We ran DFT (PBE) on PrRu4P12 (space group Im-3) (remark: 4f moments left out) and found that its magnetic moment is 0.0 μB per atom.
We ran r2SCAN0 on CsSc(SeO3)2 (space group Pnma) and found that its theoretical band gap E_g is 7.0 eV. In experiments on CsSc(SeO3)2 (Pnma), the optical gap is 5.2 eV (298 K, UV-vis diffuse reflectance).
When B1 LaSb is calculated with r2SCAN+rVV10, corrected for spin-orbit coupling, the formation energy per atom is -1.5 eV per atom. When LaSb (Fm-3m) is measured, the formation enthalpy is -70.8 kcal/mol (NaCl type).
When layered perovskite Sr2RuO4 is calculated with vdW-DF2, the volume is 15 Å^3/atom. In experiments on it, the volume is 13.60 Å³/atom (diffraction).
When MoOCl2 (space group C2/m) is calculated with DFT-LDA, the Mo spin magnetic moment m_s is 0.00 μB.
When Na3WO4Cl (space group P4/nmm) is calculated with r2SCAN+rVV10, the lattice parameter a is 7.419 Å and the lattice parameter c is 5.271 Å. In experiments on it, a = 7.518, c = 5.36 Å (293 K, diffraction).
We ran MS2 on Ba2Cu3O4Cl2 (space group I4/mmm) and found that its lattice parameter a is 5.493 Å and its lattice parameter c is 14.165 Å. In experiments on it, a = 5.519, c = 13.834 Å (single crystal, single-crystal X-ray diffraction).
When HgCl2 (space group Pnma) is calculated with DFT (PBE) (remark: it relaxed far from the starting structure), the lattice parameter a is 14.221 Å, the cell parameter along the b axis is 6.783 Å and the lattice parameter c is 4.234 Å. When it is measured, a = 12.776, b = 5.986, c = 4.333 Å (on the paper's own axes).
We ran revPBE+D3 on skutterudite CeFe4P12 and found that its formation energy per atom is -0.8 eV per atom.
We ran revTPSS on cementite (Fe3C) (space group Pnma) and found that its volume is 9 Å^3/atom. Experimentally, it has a volume of 9.66 Å³/atom (20 K, diffraction).
We ran evGW0 on KPb2Cl5 (space group P21/c) (lattice parameters and atomic positions from r2SCAN+rVV10) (remark: it relaxed far from the starting structure) and found that its theoretical band gap E_g is 5.8 eV. In experiments on it, the band gap is 4.79 eV (monoclinic).
We ran AM05 on MgZn2-type ScFe2 and found that its volume is 13 Å^3/atom. In experiments on ScFe2 (Fd-3m), the volume is 14.53 Å³/atom (diffraction).
When GdAlO3 perovskite (space group Pnma) is calculated with r2SCAN+rVV10, the G (polycrystalline average) is 125 GPa, the isotropic Young's modulus is 313 GPa, the isotropic transverse contraction ratio is 0.249, the c11 is 313 GPa, the c12 is 125 GPa and the c13 is 126 GPa. Experiment gives GdAlO3 (Pnma) a shear modulus of 120 GPa (perovskite, isotropic aggregate value).
When NaCl-type LiH is calculated with PBE+D3, the lattice parameter a is 3.878 Å. Measurements on LiH (Fm-3m) find a = 4.1 Å.
We ran QSGW on hexagonal InGaO3 (based on the r2SCAN crystal structure) and found that its theoretical lowest direct bandgap is 5.33 eV. Measurements on InGaO3 (β-Ga2O3 type, C2/m) find a band gap of 3.3 eV (approximate).
We ran revPBE on Tl2TeI6 (space group P21/c) (remark: it relaxed far from the starting structure) and found that its formation energy per atom is -0.4 eV per atom.
When La2O2Te (space group I4/mmm) is calculated with HSE06 hybrid DFT, the theoretical lowest direct bandgap is 3.06 eV.
When CsCeCdSe3 (space group Cmcm) (lattice parameters and atomic positions from r2SCAN+rVV10) is calculated with HSE06 hybrid DFT, the theoretical lowest direct bandgap is 3.11 eV. When it is measured, the band gap is 2.4 eV (orthorhombic).
When K2Hg3Sn2S8 (space group Aea2) is calculated with r2SCAN+D4, the theoretical lowest direct bandgap is 2.28 eV.
When alpha-Bi2O2(SeO3) is calculated with revPBE+D3, the lattice parameter a is 11.372 Å, the cell parameter along the b axis is 16.381 Å and the lattice parameter c is 5.526 Å. In experiments on it, a = 11.425, b = 16.244, c = 5.487 Å (293 K, diffraction, on the paper's own axes).
We ran MS2 on Lu2O3 (space group Ia-3) and found that its compression modulus is 161 GPa. In experiments on Lu2O3 (Ia-3), the bulk modulus is 139.74 GPa (Mn2O3 type, polycrystal, 293 K, adiabatic, 96% dense, resonance).
We ran LAK on szomolnokite (FeSO4·H2O) (space group C2/c) and found that its c33 is 65.8 GPa, its c44 is 18.0 GPa and its c66 is 30.2 GPa.
We ran rev-vdW-DF2 on FeSi-type CrSi and found that its formation energy per atom is -0.3 eV per atom. Experiment gives it a formation enthalpy of -15 kcal/mol (298 K).
When GdPd (space group Cmcm) is calculated with r2SCAN0, the lattice parameter a is 3.787 Å, the cell parameter along the b axis is 10.683 Å and the lattice parameter c is 4.545 Å. Experiment gives it a = 3.736, b = 10.55, c = 4.548 Å (diffraction, on the paper's own axes).
We ran r2SCANh on LuCo3 (space group R-3m) and found that its Lu spin magnetic moment m_s is 0.32 μB and its Co spin magnetic moment m_s is 2.06 μB.
We ran r2SCAN meta-GGA on ilmenite CoTiO3 (remark: the highest polar mode's) and found that its Γ-point TO mode frequency is 670 cm^-1.
We ran OFR2 on TlBiS2 (space group R-3m) and found that its lattice parameter a is 4.087 Å and its lattice parameter c is 21.977 Å. Experimentally, it has a = 4.104, c = 21.872 Å (295 K, diffraction).
We ran r2SCAN meta-GGA on Rb5Li6B11O22 (space group C2) and found that its volume is 12 Å^3/atom. In experiments on it, the volume is 12.34 Å³/atom (153 K, diffraction).
When zinc-blende CdTe (space group F-43m) is calculated with rev-vdW-DF2, the compression modulus is 38 GPa. In experiments on it, the bulk modulus is 42.4 GPa (zincblende).
When cubic NaClO3 is calculated with HSEsol, the formation energy per atom is -0.7 eV per atom. Measurements on it find a formation enthalpy of -358.6 kJ/mol (298 K).
When 1T-TiS2 (space group P-3m1) is calculated with r2SCAN meta-GGA, the crystal cohesive energy is 5.01 eV per atom. Experiment gives TiS2 (P-3m1) a cohesive energy of 326.2 kcal/mol (CdI2 type).
We ran PBE0 on rock-salt CaS (space group Fm-3m) and found that its theoretical band gap E_g is 4.1 eV. Experiment gives it a band gap of 4.4 eV (indirect).